At the GW (G0W0@r²SCAN) level, a nanosheet of PtS2Cl2 (space group C2/m, No. 12) (1 layer) shows a calculated direct gap Eg,dir of 2.128 eV.

According to HSEsol, the (001) surface of Gd2S3-type Y2O3 (space group Pnma) (6.4 Å film) has a calculated direct gap Eg,dir of 4.921 eV. In the lab, bulk Y2O3 (Ia-3) shows a band gap of 5.5 eV.

According to HISS, a (001)-oriented LiScSi2O6 surface (space group C2/c, No. 15) (5.0 Å film) has a calculated direct gap Eg,dir of 5.686 eV.

According to DFT (r2SCAN), a (11-20)-oriented Cd2In2O5 surface (space group R3m, No. 160) (7.1 Å film) has a calculated direct gap Eg,dir of 1.018 eV.

According to DFT-PBEsol, the (10-11) surface of Li2CeN2 (space group P-3m1) (5.4 Å film) has a calculated direct gap Eg,dir of 1.425 eV.

According to LAK, a (100)-oriented ordered Ga0.5Al0.5Sb surface (space group Pmn2_1, No. 31) (8.7 Å film) has a calculated direct gap Eg,dir of 1.667 eV.

At the HISS level, a (100)-oriented Ag2InGaTe4 surface (space group I-42m, No. 121) (12.5 Å film) shows a calculated direct gap Eg,dir of 1.688 eV. When AgGa0.5In0.5Te2 (alloy, I-42d) is measured, the band gap is 1.14 eV (film, optical absorption).

At the hybrid DFT (HSE06) level, MgCd2STe2 (space group Cm, No. 8) shows a calculated direct gap Eg,dir of 1.865 eV.

According to HSEsol, a nanosheet of SnSSe (space group C2/m, No. 12) (1 layer) has a calculated direct gap Eg,dir of 1.742 eV.

At the r²SCAN+D3(BJ)-ATM level, a (010)-oriented Ag2Se surface (space group Pnma, No. 62) (9.6 Å film) shows a calculated direct gap Eg,dir of 1.154 eV. Measurements on bulk Ag2Se (P212121) find a band gap of 0.2 eV (polycrystal).

According to HISS+SOC, a (11-20)-oriented Cd4HgS4Se surface (space group R3m, No. 160) (8.3 Å film) has a calculated direct gap Eg,dir of 2.640 eV.

According to HSE06+D3, Hf3S2Se3Te (space group Cm, No. 8) has a calculated direct gap Eg,dir of 0.948 eV.

According to GW (G0W0@r²SCAN), AgZnPO4 (space group I-4, No. 82) has a calculated direct gap Eg,dir of 5.060 eV.

According to DFT (LDA), RbNbCl6 (space group R-3m) has a calculated direct gap Eg,dir of 2.212 eV.

According to hybrid DFT (HSE06), a (010)-oriented CdHg2Zn2Se5 surface (space group Imm2, No. 44) (6.3 Å film) has a calculated direct gap Eg,dir of 1.732 eV.

At the rev-vdW-DF2 level, Li2GeF6 (space group P4_2/mnm, No. 136) shows a calculated direct gap Eg,dir of 6.195 eV.